monoclinic CdHg₄S₅ [Cm] was studied in HSE06, where its volume equals 26 A^3/atom.
Within r²SCAN+rVV10, monoclinic iron(II) niobate [C2/m] is found to have a volume of 12 A^3/atom. When FeNb2O6 (Pbcn) is measured, the volume is 11.47 Å³/atom (diffraction).
hexagonal ZrTiGe [P6̄2m] was studied in PBEsol, where its volume equals 18 A^3/atom.
Within r2SCAN, orthorhombic In₂Al₃As₄Sb [Imm2] is found to have a volume of 26 A^3/atom.
Within PBEsol, orthorhombic Ti₃B₄ [Immm] is found to have a volume of 10 A^3/atom.
monoclinic Zr₂SOH₂Br₂ [Pm] was studied in r²SCAN+D3(BJ), where its volume equals 17 A^3/atom.
orthorhombic Mn₃CrGa₂ [Amm2] was studied in MACE-MPA-0 (machine-learned potential), where its volume equals 12 A^3/atom.
trigonal Ru₃As₂ [P3̄m1] was studied in PBEsol, where its volume equals 15 A^3/atom.